With HSE06, we obtain for PdPtSnO6 (R3) a computed minimum vertical gap between the valence and conduction bands of 2.99 eV. With HSE06, we obtain for BiF$_4$Rb (P4/mmm, tetragonal) a computed minimum vertical gap between the valence and conduction bands of 6.49 eV. Calculations on Ba$_2$GeHfO$_6$ (Fm$\bar{3}$m, cubic) with HSE06 yield a computed minimum vertical gap between the valence and conduction bands of 5.88 eV. Calculations on LaYMoO6 (Aea2) with HSE06 yield a computed minimum vertical gap between the valence and conduction bands of 3.87 eV. With HSE06, we obtain for GaHSiSr (P$\bar{3}$m1, trigonal) a computed minimum vertical gap between the valence and conduction bands of 0.97 eV. Calculations on AuIK$_6$O$_2$ (Fm$\bar{3}$m, cubic) with HSE06 yield a computed minimum vertical gap between the valence and conduction bands of 2.47 eV. Calculations on Cs2Sn5S11 (P1) with HSE06 yield a computed minimum vertical gap between the valence and conduction bands of 2.26 eV. With HSE06, we obtain for inverse spinel cobalt ferrite (P4$_1$22, tetragonal) a computed minimum vertical gap between the valence and conduction bands of 2.88 eV and a mass per unit volume of 5.30 g/cm^3. Measurements on CoFe2O4 (spinel, Fd-3m) find a density of 5.3 g/cm³. With r²SCAN+D4, we obtain for mercury(II) bromide iodide (HgIBr) (Pnma, orthorhombic) a computed minimum vertical gap between the valence and conduction bands of 2.34 eV. When HgIBr (alloy, Cmc21) is measured, the band gap is 2.7 eV (approximate absorption edge from UV-vis diffuse reflectance). With r²SCAN+U, we obtain for Ni2Mn3F10 (C2/m) a computed minimum vertical gap between the valence and conduction bands of 3.25 eV. Calculations on Hg$_2$P$_2$Se$_6$ (C2/c, monoclinic) with HSE06 yield a computed minimum vertical gap between the valence and conduction bands of 1.95 eV. With HSE06, we obtain for Ca$_2$Li$_2$MgO$_4$ (R$\bar{3}$m, rhombohedral) a computed minimum vertical gap between the valence and conduction bands of 5.78 eV. Calculations on FGd$_2$NO (P3m1, trigonal) with r2SCAN yield a computed minimum vertical gap between the valence and conduction bands of 3.37 eV. Calculations on Na2PdH4 (I4/mmm) with r2SCAN yield a computed minimum vertical gap between the valence and conduction bands of 2.65 eV. Calculations on orthorhombic calcium fluoride with HSE06 yield a computed minimum vertical gap between the valence and conduction bands of 9.83 eV, a mass per unit volume of 3.44 g/cm^3 and a decomposition energy (negative if stable) of 53 meV/atom. When CaF2 (Fm-3m) is measured, the smallest direct gap is 12.1 eV (far-UV reflectance). When CaF2 (fluorite, Fm-3m) is measured, the density is 3.2 g/cm³ (specific gravity). With HSE06, we obtain for monosodium phosphoramidate (NaPO$_3$NH$_3$) (P6$_3$, hexagonal) a computed minimum vertical gap between the valence and conduction bands of 7.06 eV. With r²SCAN+rVV10, we obtain for Pa3Ir3Sb4 (I-43d) a computed minimum vertical gap between the valence and conduction bands of 0.71 eV. Calculations on CrO$_4$Os (P2$_1$/c, monoclinic) with r²SCAN+U yield a computed minimum vertical gap between the valence and conduction bands of 0.39 eV. Calculations on AlBO3 (P6322) with HSE06 yield a computed minimum vertical gap between the valence and conduction bands of 5.93 eV. With r2SCAN, we obtain for N$_2$NaU (C2/c, monoclinic) a computed minimum vertical gap between the valence and conduction bands of 1.00 eV. With HSE06, we obtain for AsAu$_3$Cs$_3$Sb (P2$_1$/m, monoclinic) a computed minimum vertical gap between the valence and conduction bands of 1.87 eV. Calculations on Cl$_8$CrP (C2/c, monoclinic) with r²SCAN+rVV10 yield a computed minimum vertical gap between the valence and conduction bands of 1.95 eV. With HSE06, we obtain for Sr3PF3 (Pm-3m) a computed minimum vertical gap between the valence and conduction bands of 2.64 eV. With HSE06, we obtain for F$_5$KZr (P4/mmm, tetragonal) a computed minimum vertical gap between the valence and conduction bands of 8.16 eV, a mass per unit volume of 2.72 g/cm^3 and a decomposition energy (negative if stable) of 43 meV/atom. With HSE06, we obtain for Be$_2$Se$_3$Zn (Cmc2$_1$, orthorhombic) a computed minimum vertical gap between the valence and conduction bands of 4.10 eV. With HSE06, we obtain for TlCdO2Cl (C2/m) a computed minimum vertical gap between the valence and conduction bands of 0.95 eV, a mass per unit volume of 6.90 g/cm^3 and a decomposition energy (negative if stable) of 117 meV/atom. Calculations on RbNaZn2Sb2 (P-3m1) with HSE06 yield a computed minimum vertical gap between the valence and conduction bands of 1.34 eV. With PBE, we obtain for cesium cyanide (CsCN) (R3m, rhombohedral) a computed minimum vertical gap between the valence and conduction bands of 5.54 eV. Calculations on Be2I3Cl (C2) with HSE06 yield a computed minimum vertical gap between the valence and conduction bands of 5.17 eV. Calculations on Cs2PdI3Cl (Amm2) with HSE06 yield a computed minimum vertical gap between the valence and conduction bands of 2.23 eV. Calculations on CsF$_3$V (P6$_3$/mmc, hexagonal) with r2SCAN yield a computed minimum vertical gap between the valence and conduction bands of 2.64 eV. With HSE06, we obtain for BiIrS3 (Pnma) a computed minimum vertical gap between the valence and conduction bands of 1.83 eV.